First-principles data

Q: What does EAM (force field) give for CoNi3Fe4 (space group R3m)?
A: The minimum optical phonon frequency ω_min at the Γ point (imaginary modes negative) is 42.48 cm⁻¹.

Task: estimate the r2SCAN meta-GGA result for Ba3As2S8 (space group P-3m1) ((0001) in-plane biaxial strain of -1.5%).
Answer: strong-absorption onset (α = 10 μm⁻¹) 3.379 eV, reflectance (589 nm) 19.52 %, refractive index n (λ = 589 nm) 2.580, imaginary refractive index (589 nm) 0.079, refractive index n (λ = 193 nm) 2.432 and imaginary refractive index (193 nm) 1.788

Task: estimate the vdW-DF-cx result for NiTlTe (space group C2/m).
Answer: electronic DOS in a window of about ±0.2 eV centered on the Fermi energy 0.339 states/eV per atom

Q: What does PBEsol+U give for AuCu3-type GdSn3 (remark: not the ground state)?
A: The volume per atom is 25 Å^3/atom.
In experiments on it, the volume is 25.46 Å³/atom (diffraction).

Task: estimate the HSE06 hybrid DFT result for CuGaC4N4 (space group P-43m) (remark: doubtful).
Answer: hole effective mass (harmonic mean over directions) 6.120 m_e

Task: estimate the r2SCAN meta-GGA result for Ti5Ir (space group C2/m).
Answer: compression modulus 142 GPa

Task: estimate the r2SCAN meta-GGA result for WZr2Mo2C5 (space group R3m).
Answer: volume per atom 11 Å^3/atom

Task: estimate the HSE06 hybrid DFT result for ordered Cs0.5Rb0.5CuF3 (space group I422) (at 2 GPa).
Answer: volume per atom 15 Å^3/atom

Task: estimate the DFT-LDA result for C2H7N3Se2 (space group P-1) (remark: doubtful: it includes the strain energy of another functional's geometry).
Answer: E_f -0.1 eV per atom

Task: estimate the DFT (PBEsol) result for ordered Mg0.5Zn0.5S0.5Se0.5 (space group Pm) ((001) in-plane biaxial strain of +1.6%).
Answer: first-shell Mg bond distance (max.) 2.566 Å and strain perpendicular to the (001) plane -1.253 %

Task: estimate the r2SCAN meta-GGA result for MgSc2Fe (space group P4/mmm) ((001) in-plane biaxial strain of +2%).
Answer: minimum optical phonon frequency ω_min at the Γ point (imaginary modes negative) 136.6 cm⁻¹

Q: What does MACE-MPA-0 (machine-learned potential) give for Ta5Mn4Ir (space group P4/mmm)?
A: The isotropic shear modulus μ (Hill approximation) is 77.80 GPa, the Hill Young's modulus EH is 209.6 GPa, the single-crystal elastic constant C11 is 377.6 GPa, the single-crystal elastic constant C12 is 155.9 GPa, the single-crystal elastic constant C13 is 199.2 GPa and the single-crystal elastic constant C33 is 234.4 GPa.

Task: estimate the optB88-vdW result for fluorite-type PtSn2 (space group Fm-3m) ((111) in-plane biaxial strain of +0.75%).
Answer: electronic DOS in a window of about ±0.2 eV centered on the Fermi energy 0.380 states/eV per atom, average Fermi velocity 8.772 10⁵ m/s, strain energy per atom 0.928 meV atom⁻¹ and mean in-plane stress (negative in compression) 0.819 GPa

Q: What does HSE06 hybrid DFT give for chalcopyrite silver aluminium selenide (space group I-42d) (ε_[001] = +0.5%, uniaxial)?
A: The cell length a is 5.995 Å, the c is 11.03 Å, the mass density is 4.908 g cm⁻³, the average nearest-neighbour interatomic distance is 2.466 Å, the smallest first-neighbour distance of selenium is 2.398 Å and the first-shell Se bond distance (max.) is 2.672 Å.
As measured, unstrained AgAlSe2 (chalcopyrite, I-42d) has a = 5.968, c = 10.77 Å (298 K) and a density of 5.07 g/cm³ (X-ray).

Task: estimate the PBE0 result for half-Heusler titanium cobalt antimonide.
Answer: calculated Eg 2.2 eV

Task: estimate the HSE06+D3 result for krypton (Kr) (space group Fm-3m) (at 3 GPa).
Answer: cell length a 5.210 Å, mass density 3.935 g cm⁻³, average nearest-neighbour interatomic distance 3.684 Å, smallest first-neighbour distance of krypton 3.684 Å, first-shell Kr bond distance (max.) 3.684 Å and dilatation ΔV/V -35.16 %
Experiment gives Kr (fcc, Fm-3m) at ambient pressure a = 5.71 Å (92 K). Experiment gives Kr (solid, Fm-3m) at ambient pressure a density of 3.09 g/cm³ (solid, cryogenic).

Q: What does WC give for TiPtGa (space group P63/mmc)?
A: The electronic DOS in a window of about ±0.2 eV centered on the Fermi energy is 0.614 states/eV per atom.

Q: What does r²SCAN+SOC give for NpAsTe (space group P4/nmm) (ε_[001] = +2%, uniaxial)?
A: The magnetization M is 1.1 μB per atom.

Task: estimate the RPA@r²SCAN result for BaAu2 (space group P6/mmm).
Answer: E_f -0.7 eV per atom

Q: What does DFT (PBEsol) give for KReF6 (space group Fm-3m) (remark: doubtful: the average over energy may be far from the value at the Fermi level itself, and can even change the other way)?
A: The electronic DOS in a window of about ±0.2 eV centered on the Fermi energy is 1.020 states/eV per atom.

Q: What does DFT (PBEsol) give for SrCaTi2O6 (space group I-42m) (on the lattice of SrCaHf2O6)?
A: The electron effective mass is 0.80 m_e.

Task: estimate the v2-sregTM result for Hf2VS2Se4 (space group P-3m1) (ε_[0001] = +0.8%, uniaxial).
Answer: magnetization M 0.1 μB per atom

Q: What does DFT (PBEsol) give for iron tungstate (FeWO4) (space group P-1) (remark: doubtful: it relaxed to a cell whose proportions differ from the given one's by over 8%)?
A: The calculated Eg is 0.0 eV.

Q: What does PET-OMat-S (machine-learned potential) give for MgTiZnGa (space group Pmmm)?
A: The volume per atom is 16 Å^3/atom.

Q: What does HSE06 hybrid DFT give for Ag2YGaGeO6 (space group C2)?
A: The calculated Eg is 2.7 eV.

Task: estimate the PET-MAD-S 1.6 (machine-learned potential) result for SrMg2Ir4Si4 (space group I-42m).
Answer: E_f -0.8 eV per atom

Q: What does r2SCAN meta-GGA give for marcasite iron(II) disulfide (space group Pnnm) (ε_[010] = +2.4%, uniaxial)?
A: The cell length a is 4.421 Å, the lattice constant b is 5.531 Å, the c is 3.373 Å, the mass density is 4.831 g cm⁻³, the average nearest-neighbour interatomic distance is 2.226 Å and the smallest first-neighbour distance of iron is 2.251 Å.
When FeS2 (marcasite, Pnnm) is measured, a = 4.447, b = 5.429, c = 3.385 Å (single crystal, 160 K, Pnnm setting, single-crystal X-ray diffraction, on the paper's own axes). When unstrained FeS2 (marcasite, Pnnm) is measured, the density is 4.9 g/cm³.

Q: What does DFT-LDA give for In2S3 (space group R-3c) (+0.75% uniaxial strain along [0001]) (remark: doubtful: the gap is so narrow that the bands may be inverted)?
A: The hole effective mass (harmonic mean over directions) is 0.654 m_e.

Q: What does HSE06 hybrid DFT give for Nb2CrMn (space group Fm-3m)?
A: The electronic DOS in a window of about ±0.2 eV centered on the Fermi energy is 0.697 states/eV per atom and the average Fermi velocity is 4.848 10⁵ m/s.

Task: estimate the DFT-LDA result for LiLuCl4 (space group I41/a) (remark: doubtful).
Answer: hole effective mass (harmonic mean over directions) 1.691 m_e

Task: estimate the PBEsol+DMFT result for Fe4Pt4Ni (space group I4/mmm) (at 4 GPa).
Answer: largest screened d-shell local moment in the paramagnetic phase 2.365 μ_B and max. instantaneous d moment 2.688 μ_B

Q: What does r²SCAN+rVV10 give for LaMnAl6 (space group P4/mmm) ((001)-layered antiferromagnetic order) (remark: doubtful: it includes the strain energy of another functional's geometry)?
A: The energy relative to the FM-initialized state is 17.96 meV per Mn atom.